Simulation summary

| Compound | Symmetry | Case | Functional | Remark | Result | experiment |
|---|---|---|---|---|---|---|
| Cr1 S2 | Fd3̄m, #227 | no spin | DFT (PBEsol) | - | a-axis lattice constant 8.917 Å; density 4.352 g/cc; average distance from each atom to its closest neighbor 2.284 Å | - |
| In2 N5 Sc3 | R3̄m, #166 | -2.4% biaxial strain in the (0001) plane | DFT (PBEsol) | - | a-axis lattice constant 3.156 Å; cell length c 39.43 Å; density 6.364 g/cc; average distance from each atom to its closest neighbor 2.228 Å; minimum first-shell distance around N 2.209 Å; distance from N to its farthest first-shell neighbor 2.289 Å | - |
| Nb5MoN6 | Amm2 | +2% uniaxial strain along [010] | DFT (PBE) | - | a-axis lattice constant 5.540 Å; b lattice parameter 3.028 Å; cell length c 15.33 Å; density 8.322 g/cc; average distance from each atom to its closest neighbor 2.190 Å; minimum first-shell distance around Nb 2.183 Å | - |
| Na2 Se5 Si2 | Cmcm, #63 | - | DFT (PBEsol) | - | a-axis lattice constant 13.29 Å; b lattice parameter 13.14 Å; cell length c 10.86 Å; density 3.482 g/cc; average distance from each atom to its closest neighbor 2.419 Å; minimum first-shell distance around Na 2.967 Å | Na2 Se5 Si2 (phase not stated): density 3.47 g/cm³ (orthorhombic, experimental density) |
| O6 Pb2 Sn1 Zr1 | P4mm, #99 | -3.6% uniaxial strain along [001] | DFT (PBEsol) | - | a-axis lattice constant 5.851 Å; cell length c 4.036 Å; density 8.657 g/cc; average distance from each atom to its closest neighbor 2.132 Å; minimum first-shell distance around Zr 1.963 Å; distance from Zr to its farthest first-shell neighbor 2.091 Å | - |
| Cr2 F9 Pb1 Tl1 | C2/c, #15 | - | PBE+U | - | a-axis lattice constant 7.780 Å; b lattice parameter 12.77 Å; cell length c 7.955 Å; lattice angle β of the conventional cell 95.70 deg | - |
| As1 Cd2 Cl1 | P3m1, #156 | - | DFT (PBEsol) | - | a-axis lattice constant 4.433 Å; cell length c 6.757 Å; density 4.840 g/cc; average distance from each atom to its closest neighbor 2.604 Å; minimum first-shell distance around Cd 2.537 Å; distance from Cd to its farthest first-shell neighbor 2.773 Å | - |
| Au2 P2 Si1 | Cmcm, #63 | at 4.5 GPa | DFT (r2SCAN) | - | a-axis lattice constant 3.090 Å; b lattice parameter 11.09 Å; cell length c 11.00 Å; density 8.524 g/cc; average distance from each atom to its closest neighbor 2.269 Å; minimum first-shell distance around P 2.124 Å | - |
| C1 Fe17 Y2 | C2/m, #12 | - | DFT (PBE) | - | a-axis lattice constant 9.592 Å; b lattice parameter 8.592 Å; cell length c 6.399 Å; lattice angle β of the conventional cell 99.00 deg | - |
| β-NaS | P6₃/mmc, #194 | -3% biaxial strain in the (11-20) plane | DFT (PBEsol) | - | a-axis lattice constant 4.380 Å; cell length c 9.736 Å; density 2.206 g/cc; average distance from each atom to its closest neighbor 2.485 Å; minimum first-shell distance around S 2.154 Å; distance from S to its farthest first-shell neighbor 2.154 Å | unstrained NaS (β, Li2O2 type, P63/mmc): a = 4.494, c = 10.228 Å (X-ray diffraction), density 2.05 g/cm³ |
| C3 Pb1 Sn2 | P3m1, #156 | - | DFT (PBEsol) | - | a-axis lattice constant 3.606 Å; cell length c 8.845 Å; density 8.015 g/cc; average distance from each atom to its closest neighbor 2.187 Å; minimum first-shell distance around Pb 2.236 Å; distance from Pb to its farthest first-shell neighbor 2.284 Å | - |
| Cs2Zn2Cl3Br3 | P-6m2 | - | DFT (PBE) | - | a-axis lattice constant 7.626 Å; cell length c 6.346 Å; density 3.858 g/cc; average distance from each atom to its closest neighbor 2.807 Å; minimum first-shell distance around Zn 2.498 Å; distance from Zn to its farthest first-shell neighbor 2.650 Å | - |
| Ge1 Ni1 Pt1 Si1 | Pm, #6 | at 7.5 GPa | DFT (PBEsol) | - | a-axis lattice constant 5.384 Å; b lattice parameter 3.447 Å; cell length c 5.783 Å; density 10.97 g/cc; average distance from each atom to its closest neighbor 2.329 Å; minimum first-shell distance around Pt 2.358 Å | - |
| C2 Co1 Cu1 | Amm2, #38 | at 3 GPa | DFT (PBE) | doubtful: the run may have ended in a false, metastable or unconverged electronic or spin state | a-axis lattice constant 2.514 Å; b lattice parameter 3.765 Å; cell length c 7.070 Å; density 7.270 g/cc; average distance from each atom to its closest neighbor 1.719 Å; minimum first-shell distance around C 1.468 Å | - |
| ZrTe5 | Cmcm | - | PBE+D3(BJ) | - | a-axis lattice constant 3.973 Å; b lattice parameter 14.31 Å; cell length c 13.56 Å; density 6.285 g/cc; average distance from each atom to its closest neighbor 2.896 Å; minimum first-shell distance around Te 2.796 Å | a = 3.96, b = 14.5, c = 13.78 Å (powder X-ray diffraction, on the paper's own axes), density 6.102 g/cm³ (X-ray lattice constants) |
| CuAu-ordered Ga₂AsSb | - | - | DFT (PBE) | - | a-axis lattice constant 4.243 Å; cell length c 5.983 Å; density 5.182 g/cc; average distance from each atom to its closest neighbor 2.569 Å | - |
| Ni1 P1 S3 | C2/m, #12 | +1% uniaxial strain along [100] | PBE+D3(BJ) | not the ground state | a-axis lattice constant 5.820 Å; b lattice parameter 9.946 Å; cell length c 6.452 Å; density 3.471 g/cc; average distance from each atom to its closest neighbor 2.121 Å; minimum first-shell distance around S 2.047 Å | Ni1 P1 S3 (monoclinic layered, C2/m): a = 5.816, b = 10.074, c = 6.621 Å (single crystal, 293 K, single-crystal XRD, on the paper's own axes) |
| Bi1 Sb5 Te6 | P3m1, #156 | -0.5% uniaxial strain along [11-20] | PBE+D3(BJ) | - | a-axis lattice constant 4.315 Å; cell length c 23.46 Å; density 6.972 g/cc; average distance from each atom to its closest neighbor 3.030 Å; minimum first-shell distance around Te 3.007 Å; distance from Te to its farthest first-shell neighbor 3.385 Å | - |
| Cd1 Cu2 O4 Sn1 | P3̄m1, #164 | +2.4% biaxial strain in the (0001) plane | DFT (PBEsol) | - | a-axis lattice constant 3.493 Å; cell length c 11.29 Å; density 5.880 g/cc; average distance from each atom to its closest neighbor 1.901 Å; minimum first-shell distance around Cu 1.751 Å; distance from Cu to its farthest first-shell neighbor 1.839 Å | - |
| C2 Si1 Ta1 | P6₃mc, #186 | - | DFT (PBEsol) | - | a-axis lattice constant 3.190 Å; cell length c 11.05 Å; density 7.949 g/cc; average distance from each atom to its closest neighbor 1.956 Å | - |
| Cr1 N2 Nb1 | R3̄m, #166 | - | DFT (PBEsol) | - | a-axis lattice constant 3.038 Å; cell length c 14.15 Å; density 7.614 g/cc; average distance from each atom to its closest neighbor 2.086 Å | - |
| Cs1 O12 Rb1 W4 | F4̄3m, #216 | - | DFT (PBEsol) | - | a-axis lattice constant 10.33 Å; density 6.908 g/cc; average distance from each atom to its closest neighbor 2.076 Å | - |
| Fe3 Ru1 Sc2 | P6₃/mmc, #194 | - | DFT (PBE) | - | a-axis lattice constant 4.913 Å; cell length c 8.355 Å | - |
| O2 Ti1 | P6₄22, #181 | - | DFT (PBEsol) | - | a-axis lattice constant 5.708 Å; cell length c 6.271 Å; density 2.248 g/cc; average distance from each atom to its closest neighbor 1.807 Å; minimum first-shell distance around O 1.807 Å; distance from O to its farthest first-shell neighbor 1.807 Å | O2 Ti1 (rutile, P42/mnm): density 4.26 g/cm³ (white pigment) |
| Mo1 Re1 S8 W2 | P6̄m2, #187 | - | PBE+D3(BJ) | - | a-axis lattice constant 3.149 Å; cell length c 24.07 Å; density 7.284 g/cc; average distance from each atom to its closest neighbor 2.402 Å; minimum first-shell distance around S 2.395 Å; distance from S to its farthest first-shell neighbor 2.408 Å | - |
| Ga2 In1 O6 Y1 | P3̄m1, #164 | +1.5% biaxial strain in the (0001) plane | DFT (PBEsol) | - | a-axis lattice constant 3.466 Å; cell length c 11.62 Å; density 6.033 g/cc; average distance from each atom to its closest neighbor 1.990 Å; minimum first-shell distance around Ga 1.897 Å; distance from Ga to its farthest first-shell neighbor 2.001 Å | - |
| N6 Nb5 | P6₃/mcm, #193 | - | DFT (PBE) | - | a-axis lattice constant 5.215 Å; cell length c 10.38 Å; density 7.449 g/cc; average distance from each atom to its closest neighbor 2.152 Å | a = 5.193, c = 10.38 Å (diffraction) |
| Ge3 Se2 Sn2 Te3 | Cm, #8 | - | DFT (PBEsol) | - | a-axis lattice constant 21.96 Å; b lattice parameter 4.178 Å; cell length c 6.019 Å; density 6.212 g/cc; average distance from each atom to its closest neighbor 2.768 Å; lattice angle β of the conventional cell 105.4 deg | - |
| As1 Cu2 Mn2 Sb1 | P4mm, #99 | -2.4% uniaxial strain along [001] | DFT (PBEsol) | not the ground state | a-axis lattice constant 3.846 Å; cell length c 6.170 Å; density 7.891 g/cc; average distance from each atom to its closest neighbor 2.537 Å; minimum first-shell distance around Mn 2.464 Å; distance from Mn to its farthest first-shell neighbor 2.795 Å | - |
| F4 Mn1 Na1 | P2₁/c, #14 | spins ferromagnetic | DFT (PBE) | - | a-axis lattice constant 5.837 Å; b lattice parameter 5.005 Å; cell length c 5.930 Å; density 3.119 g/cc; average distance from each atom to its closest neighbor 1.942 Å; lattice angle β of the conventional cell 108.9 deg | F4 Mn1 Na1 (P21/c): a = 5.736, b = 4.892, c = 5.748 Å (single crystal, single-crystal X-ray diffraction, on the paper's own axes) |
| orthorhombic SrSnO₃ | Pnma, #62 | - | DFT (PBE) | - | a-axis lattice constant 5.819 Å; b lattice parameter 8.191 Å; cell length c 5.785 Å; density 6.127 g/cc; average distance from each atom to its closest neighbor 2.181 Å; shortest Sn–X distance (X any atom) 2.095 Å | a = 4.033 Å (perovskite, on the paper's own axes), density 6.434 g/cm³ (perovskite, from unit-cell volume) |
| FeSi-type RuSi | P213 | - | DFT (PBE) | - | a-axis lattice constant 4.735 Å; density 8.082 g/cc; average distance from each atom to its closest neighbor 2.393 Å | a = 4.706 Å, density 8.25 g/cm³ (FeSi type) |